r2SCAN meta-GGA run on rhombohedral Ge1 Sb2 Te4 (R-3m), biaxially strained by +1.5% in the (0001) plane finished: calculated band gap = 0.0 eV
HISS+SOC run on tetragonal Os1 Pt3 Si4 Y2 (P-4m2), biaxially strained by -1.2% in the (001) plane finished: calculated band gap = 0.0 eV
DFT (PBEsol) run on tetragonal Al1 Ni4 Sc2 Si3 (P-4m2) finished: calculated band gap = 0.0 eV
MS-B86bl run on PbGeP2 (I-42d) (remark: doubtful: the gap is so narrow that the bands may be crossed or inverted) finished: calculated band gap = 0.0 eV
GW (G0W0 from PBE) run on monoclinic Br1 Pd1 S1 (C2/m), (001) plane strained biaxially by +3%, remaining dimensions unchanged finished: calculated band gap = 1.3 eV
DFT-LDA run on trigonal Re1 Se4 W1 (P-3m1), P = 6 GPa finished: calculated band gap = 0.0 eV
HSEsol run on AuAg4In (Cmmm) finished: calculated band gap = 0.0 eV
HSE06 hybrid DFT run on orthorhombic Nb1 O6 Rb2 Ta1 (Imm2) finished: calculated band gap = 3.9 eV
HSE06 hybrid DFT run on orthorhombic Pb4 S1 Se4 Sr1 (Immm), (100) plane strained biaxially by -3%, remaining dimensions unchanged finished: calculated band gap = 1.1 eV
TASK run on trigonal Ni2 Si6 Ti1 (P-3m1), biaxially strained by -1% in the (0001) plane finished: calculated band gap = 0.0 eV
HSE06+D3 run on triclinic Hf1 I2 Se2 (P-1) finished: calculated band gap = 2.1 eV
r2SCAN meta-GGA run on monoclinic O2 Si1 (C2/m) finished: calculated band gap = 6.8 eV [measured: O2 Si1 (quartz, P3121): band gap = 9.0 eV (approximate)]
PBEsol+D3(BJ) run on Li2GeTe3 (Cm), Cm order finished: calculated band gap = 0.4 eV
HSE06 hybrid DFT run on monoclinic Ca4 Se1 Sr2 Te5 (C2/m), [010] axis strained uniaxially by +1% finished: calculated band gap = 2.4 eV
DD-RSH-CAM run on CuC2N3 (Pnma), +2% biaxial strain in the (001) plane finished: calculated band gap = 5.7 eV
DD-r2SCANH run on Na2LiPSe4 (I-4) finished: calculated band gap = 3.1 eV
evGW0@r2SCAN run on monoclinic Al1 B1 Ga1 Sb3 (Cc), P1-type order, 71% pairs of dissimilar atoms finished: calculated band gap = 1.1 eV
r2SCAN meta-GGA run on rhombohedral Ag4 Mo1 Ni3 (R3m) finished: calculated band gap = 0.0 eV
rSCAN run on CsYHgSe3 (Cmcm), +0.75% uniaxial strain along [010] finished: calculated band gap = 1.8 eV [measured: unstrained CsYHgSe3 (Cmcm): band gap = 2.54 eV (single crystal, (001) face, single-crystal optical absorption)]
HSE06+D3 run on monoclinic C14H24Si2 (C2/m) finished: calculated band gap = 5.7 eV
HSE06 hybrid DFT run on monoclinic O12 Se3 W1 (C2), uniaxial strain ∥ [001]: +2%, transverse dimensions constant finished: calculated band gap = 1.5 eV
HSE06 hybrid DFT run on monoclinic Ag1 Al2 Cu3 Ga2 Te8 (C2), biaxially strained by +1.6% in the (001) plane finished: calculated band gap = 0.8 eV
HSE06 hybrid DFT run on hexagonal Hf1 N1 (P63/mmc), [0001] axis strained uniaxially by -2.25% finished: calculated band gap = 0.0 eV [measured: unstrained Hf1 N1 (Fm-3m): band gap = 0 eV (a metal, no gap)]
TM run on rhombohedral Al1 Co3 Sc2 (R-3m), with the lattice vectors of Sc2FeCo3 finished: calculated band gap = 0.0 eV
rMS-RPBEl run on trigonal Cd2 Pb1 Se2 Te1 (P3m1), with the lattice vectors of PbMg2Se2Te finished: calculated band gap = 0.0 eV
MN15-L run on 3R-TaS2 finished: calculated band gap = 0.0 eV
GAM run on monoclinic Ga1 O8 V3 (Cm), moments aligned ferromagnetically finished: calculated band gap = 0.0 eV
DFT (PBEsol) run on hexagonal Ag2 O4 Pb1 Sn1 (P-6m2) (remark: doubtful: the gap is so narrow that the bands may be crossed or inverted) finished: calculated band gap = 0.0 eV
HSE06+D3(BJ) run on orthorhombic Al1 Br1 O1 (Pmmn) finished: calculated band gap = 5.5 eV
HSEsol run on cubic Ba1 Pd1 Zn3 (Pm-3m) finished: calculated band gap = 0.0 eV
r2SCAN+D3(BJ) run on BiAlH6 (Fm-3m) finished: calculated band gap = 0.0 eV
HISS run on NbRu4Al3 (Cmmm), -1.6% biaxial strain in the (100) plane finished: calculated band gap = 0.0 eV